delta-GaSe in P6$_3$mc, -2.4% axial strain in the [1-100] direction
functional: r2SCAN+D3(BJ)
cell volume per atom: 24.2 Å^3/atom
measured: unstrained GaSe (P63mc): volume = 24.41 Å³/atom (diffraction)

rhombohedral MnS$_2$ in R-3m
functional: rev-vdW-DF2
cell volume per atom: 17.3 Å^3/atom
measured: MnS2 (Pa-3): volume = 18.76 Å³/atom (diffraction)

tetragonal Ti$_2$Co$_2$Pd$_2$GaAl in P-4m2
functional: HSE03
cell volume per atom: 14.1 Å^3/atom

tetragonal Ca$_2$ScNbO$_6$ in P4/mmm
functional: PET-OMat-S (machine-learned potential)
cell volume per atom: 13.3 Å^3/atom